| crystal | space group | system | functional | remark | result | lab value |
|---|---|---|---|---|---|---|
| monoclinic LiYO2 | - | -3.6% [010] uniaxial strain | DFT-PBEsol | - | V/N 13 A^3/atom | unstrained LiYO2 (P21/c): volume = 12.87 Å³/atom (diffraction) |
| cubic Yb | Fm-3m | - | DFT-PBE | doubtful | ρ 8.291 g/cm^3; mean NN distance 3.660 Å; lattice parameter along the a axis 5.176 Å; shortest interatomic distance involving Yb 3.660 Å | a = 5.46 Å (fcc, 298 K); Yb (phase not stated): density = 6.98 g/cm³ (one of several solid forms) |